Calculated properties

GGA-PBEsol gives GaKSTe (space group R3m) a theoretical density of 3.296 g/cc, an avg. NN distance r_NN of 2.482 Å, a lattice parameter a of 4.306 Å, a c lattice constant of 25.27 Å and a ⟨d⟩ from the K site to its 3 NNs of 2.914 Å.
rev-vdW-DF2 gives nickel bromide (NiBr₂) (space group P3̄m1) (C2/m starting geometry) a theoretical density of 5.233 g/cc, an avg. NN distance r_NN of 2.533 Å, a lattice parameter a of 3.648 Å, a c lattice constant of 6.015 Å and a minimum Ni–neighbor distance d_min of 2.533 Å. Experiment gives NiBr2 (trigonal, R-3m) a density of 5.098 g/cm³.
GGA-PBEsol predicts that tantalum hafnium carbide (TaHfC₂) (space group R3̄m) has a theoretical density of 13.76 g/cc, an avg. NN distance r_NN of 2.247 Å, a lattice parameter a of 3.194 Å, a c lattice constant of 15.71 Å and a ⟨d⟩ from the Hf site to its 6 NNs of 2.291 Å. Measurements on Ta0.5Hf0.5C (alloy, rock salt, Fm-3m) find a density of 13.6 g/cm³ (X-ray diffraction).
GGA-PBE gives CaPbHfTiO6 (space group P-421m) a theoretical density of 7.393 g/cc, an avg. NN distance r_NN of 2.112 Å, a lattice parameter a of 5.617 Å and a c lattice constant of 8.111 Å.
GGA-PBE predicts that CrO₆Se₂ (space group P2₁/c) has a theoretical density of 3.746 g/cc, an avg. NN distance r_NN of 1.762 Å, a lattice parameter a of 5.185 Å, a b-axis lattice constant of 6.973 Å, a c lattice constant of 9.092 Å and an angle between the a and c axes of the conventional cell of 124.4 deg.
r2SCAN meta-GGA gives lead aluminum tin oxide (PbAl₂SnO₆) (space group I4̄2m) a theoretical density of 7.491 g/cc, an avg. NN distance r_NN of 1.996 Å, a lattice parameter a of 5.323 Å, a c lattice constant of 7.447 Å and a ⟨d⟩ from the Sn site to its 4 NNs of 2.095 Å.
GGA-PBEsol predicts that Mn2SnTiO6 (space group R3) has a theoretical density of 5.512 g/cc, an avg. NN distance r_NN of 1.991 Å, a lattice parameter a of 5.228 Å, a c lattice constant of 14.22 Å and a ⟨d⟩ from the Sn site to its 6 NNs of 2.090 Å.
GGA-PBE gives GeSnTe₂ (space group R3̄m) a theoretical density of 6.235 g/cc, an avg. NN distance r_NN of 3.062 Å, a lattice parameter a of 4.375 Å, a c lattice constant of 21.52 Å and a ⟨d⟩ from the Te site to its 6 NNs of 3.100 Å.
r2SCAN meta-GGA predicts that potassium scandium hafnium oxide (KScHf₂O₆) (space group Amm2) has a theoretical density of 6.546 g/cc, an avg. NN distance r_NN of 2.085 Å, a lattice parameter a of 8.136 Å, a b-axis lattice constant of 5.659 Å, a c lattice constant of 5.918 Å and a ⟨d⟩ from the Sc site to its 11 NNs of 2.695 Å.
GGA-PBE gives CSi (space group P6̄m2) a theoretical density of 3.005 g/cc, an avg. NN distance r_NN of 1.768 Å, a lattice parameter a of 3.084 Å, a c lattice constant of 5.379 Å and a ⟨d⟩ from the C site to its 4 NNs of 1.837 Å. Experiment gives CSi (6H, P63mc) a density of 3.21 g/cm³.
r²SCAN+D3(BJ) predicts that IPZn₂ (space group P3m1) has a theoretical density of 4.721 g/cc, an avg. NN distance r_NN of 2.397 Å, a lattice parameter a of 4.034 Å, a c lattice constant of 7.203 Å and a ⟨d⟩ from the I site to its 3 NNs of 2.766 Å.
r2SCAN meta-GGA predicts that Ge3Hf3N8 (space group Pm) has a theoretical density of 7.171 g/cc, an avg. NN distance r_NN of 1.904 Å, a lattice parameter a of 8.161 Å, a b-axis lattice constant of 3.282 Å, a c lattice constant of 8.263 Å and an angle between the a and c axes of the conventional cell of 115.1 deg.
GGA-PBE gives Ge₂Sn (space group P3m1) a theoretical density of 5.219 g/cc, an avg. NN distance r_NN of 2.591 Å, a lattice parameter a of 4.292 Å, a c lattice constant of 10.53 Å and a ⟨d⟩ from the Sn site to its 4 NNs of 2.661 Å.
DFT-LDA gives indium gallium phosphide (InGaP₂) (space group P3m1) a theoretical density of 4.611 g/cc, an avg. NN distance r_NN of 2.392 Å, a lattice parameter a of 3.969 Å, a c lattice constant of 19.52 Å and a ⟨d⟩ from the P site to its 4 NNs of 2.435 Å.
GGA-PBEsol gives InAsAl2P4 (space group P3m1) a theoretical density of 3.469 g/cc, an avg. NN distance r_NN of 2.387 Å, a lattice parameter a of 4.117 Å, a c lattice constant of 11.99 Å and a ⟨d⟩ from the As site to its 4 NNs of 2.376 Å.
GGA-PBE predicts that the Li-Co-Al compound LiCoAl₂ (space group Fm3̄m) has a theoretical density of 3.956 g/cc, an avg. NN distance r_NN of 2.537 Å, a lattice parameter a of 5.860 Å and a ⟨d⟩ from the Li site to its 8 NNs of 2.537 Å.
r2SCAN meta-GGA gives rock-salt BrLi (space group Fm3̄m) a theoretical density of 3.550 g/cc, an avg. NN distance r_NN of 2.728 Å, a lattice parameter a of 5.457 Å and a ⟨d⟩ from the Li site to its 6 NNs of 2.728 Å. When it is measured, the density is 3464 kg/m³ (298 K) and a = 5.501 Å (300 K).
GGA-PBEsol gives laurite (RuS₂) a theoretical density of 6.313 g/cc, an avg. NN distance r_NN of 2.244 Å, a lattice parameter a of 5.581 Å and a ⟨d⟩ from the S site to its 4 NNs of 2.301 Å. Experimentally, RuS2 (Pa-3) has a density of 6.248 g/cm³ (laurite, X-ray density) and a = 5.609 Å.
GGA-PBEsol predicts that BaKNbO₆Zr (space group F4̄3m) (biaxially strained by -0.8% in the (001) plane) has a theoretical density of 5.605 g/cc, an avg. NN distance r_NN of 2.171 Å, a shortest Ba–X distance (X in the first shell) of 2.870 Å, a longest Ba–X distance (X = first-shell neighbor) of 2.887 Å and an out-of-plane strain normal to (001) of 0.383 %.
r2SCAN meta-GGA predicts that gold thallium telluride (AuTlTe₂) (space group I4̄m2) has a theoretical density of 8.902 g/cc, an avg. NN distance r_NN of 2.895 Å, a lattice parameter a of 3.889 Å, a c lattice constant of 16.20 Å and a ⟨d⟩ from the Au site to its 4 NNs of 2.687 Å.
GGA-PBEsol predicts that ClHLi₂S (space group Imma) has a theoretical density of 1.476 g/cc, an avg. NN distance r_NN of 1.963 Å, a lattice parameter a of 6.223 Å, a b-axis lattice constant of 10.75 Å, a c lattice constant of 5.542 Å and a S-site bond distance averaged over the first neighbor shell of 1.350 Å.
DFT-LDA gives CNTaW (space group Pmn2₁) a theoretical density of 15.73 g/cc, an avg. NN distance r_NN of 2.171 Å, a lattice parameter a of 2.896 Å, a b-axis lattice constant of 5.664 Å, a c lattice constant of 5.032 Å and a ⟨d⟩ from the Ta site to its 6 NNs of 2.197 Å.
DFT-LDA predicts that the Mn-Co compound MnCo₂ (space group P3̄m1) has a theoretical density of 9.833 g/cc, an avg. NN distance r_NN of 2.380 Å, a lattice parameter a of 2.393 Å, a c lattice constant of 5.882 Å and a ⟨d⟩ from the Co site to its 12 NNs of 2.401 Å.
GGA-PBEsol gives zirconium titanium oxide (ZrTiO₄) (space group P6₃mc) a theoretical density of 2.066 g/cc, an avg. NN distance r_NN of 1.830 Å, a lattice parameter a of 6.138 Å, a c lattice constant of 10.01 Å and a ⟨d⟩ from the Zr site to its 4 NNs of 1.951 Å. Experiment gives ZrTiO4 (orthorhombic, Pbcn) a density of 5.15 g/cm³ (theoretical density from unit cell).